Calculated properties

Crystal, Symmetry, Case, Theory, Calculated largest spacing between adjacent energy levels near the Fermi level [eV], Calculated energy of the lowest unoccupied state relative to the highest occupied state [eV], measured
triclinic BiSb3Se3Te3, "P1, #1", -, PBE0, 1.121, 1.121, -
monoclinic lanthanum oxide (La2O3), "C2/m, #12", "neutral point defect La(i), biaxially strained by -2.4% in the (10-10) plane, cell of 30 atoms", LDA, 2.791, 0.000, undoped La2O3 (P-3m1): band gap = 5.4 eV
Cd2TiSnO6, R3, "neutral Ti vacancy, 40-atom cell", r2SCAN, 1.799, 0.000, -
tetragonal Ga2AlN3, "I-4m2, #119", "point defect P(N) (next to 4 Ga), on 1 of 15 sublattice sites", HSE06@PBE, 3.324, 3.324, "Ga2AlN3 (alloy, P63mc): band gap = 4.09 eV (film, photoluminescence peak)"
rhombohedral Ba2PCl, "R-3m, #166", -, PBEsol+D3, 1.124, 1.124, -
hexagonal LaAgO2, "P63/mmc, #194", "neutral point defect La(Ag), simulation box of 32 atoms", HSE06@PBE, 3.121, 0.391, -
ZrSnS2Se2, Pm, "neutral O interstitial, 24-atom cell", PBE, 0.263, 0.263, -
rhombohedral Zn3CS, "R32, #155", "neutral point defect V(S), simulation box of 30 atoms", HSE06@PBE, 1.538, 1.538, -